{"formula": "Sc3Rh3Fe2CoCd3", "sg": "#44", "xc": "PBEsol", "volumetric mass density [g/cc]": 8.502, "mean distance to the closest neighbouring atom [Å]": 2.685, "a [Å]": 4.433, "lattice parameter b [Å]": 13.30, "c-axis lattice parameter [Å]": 6.305, "average distance between Fe and its 8 nearest neighbours [Å]": 2.740}
{"formula": "Sr2MgSe3", "sg": "#164", "xc": "r2SCAN", "hole conductivity effective mass (directional harmonic mean) [m_e]": 0.448}
{"formula": "C40 chromium disilicide", "xc": "MS0", "average volume per atom [Å³ per atom]": 12, "experiment": "volume = 12.02 Å³/atom (diffraction)"}
{"formula": "TlBr2I", "sg": "#194", "xc": "AM05", "average volume per atom [Å³ per atom]": 50}
{"formula": "Cu2InAlS4", "sg": "I-42m", "case": "-4.5% uniaxial strain along [001]", "xc": "r2SCAN", "energy relative to the unstrained structure [meV atom⁻¹]": 6.802, "σ_uniaxial (tensile > 0) [GPa]": -2.348}
{"formula": "ordered BaW0.5Mo0.5O4", "sg": "#82", "xc": "r2SCANh", "calculated band gap [eV]": 5.6}
{"formula": "InNbCu4", "sg": "F-43m", "xc": "PBEsol", "remark": "without LO-TO splitting", "highest Γ-point phonon frequency [cm⁻¹]": 330}
{"formula": "LaSc3S4", "sg": "#221", "case": "under biaxial strain of +1.5% in the (001) plane", "xc": "HSE12", "lowest Γ-point phonon frequency excluding acoustic modes (imaginary reported as negative) [cm⁻¹]": 89.38}